Simulation summary

1. AlVO4 (I41/a, No. 88): r2SCAN meta-GGA volume 11.9 Å³ per atom
2. Na11Te4F3 (I4mm, No. 107): r2SCAN meta-GGA volume 22.5 Å³ per atom
3. YScS3 (Pnma, No. 62): r2SCAN meta-GGA volume 21.3 Å³ per atom
4. TlCu2Se2 (I4/mmm): r2SCAN+rVV10 volume 20.7 Å³ per atom
5. TeO2 (P21/c, No. 14): r2SCAN+rVV10 volume 15.3 Å³ per atom [observed: TeO2 (P41212): volume 14.70 Å³/atom (diffraction)]
6. ThPtBe (P4/nmm, No. 129): r2SCAN meta-GGA volume 18.9 Å³ per atom
7. La2SbN (P4/nmm, No. 129): r2SCAN+rVV10 volume 26.8 Å³ per atom
8. LiSbS2 (Fd-3m, No. 227): r2SCAN meta-GGA volume 20.5 Å³ per atom
9. Al3AsS6 (R3, No. 146): r2SCAN meta-GGA volume 24.4 Å³ per atom
10. YbAg5 (P63mc, No. 186): r2SCAN meta-GGA volume 19.6 Å³ per atom
11. InGeTe3 (R-3, No. 148): r2SCAN meta-GGA volume 33.4 Å³ per atom
12. KAsS2 (Cc, No. 9): rev-vdW-DF2 volume 28.5 Å³ per atom
13. SrLaI4 (C2/c): r2SCAN+rVV10 volume 39.0 Å³ per atom [observed: volume 38.87 Å³/atom (diffraction)]
14. HfRe (Pm-3m): r2SCAN meta-GGA volume 17.4 Å³ per atom
15. NaRa3 (P63/mmc, No. 194): r2SCAN meta-GGA volume 66.5 Å³ per atom
16. Cs2NbO3Cl (P4mm, No. 99): r2SCAN+rVV10 volume 22.0 Å³ per atom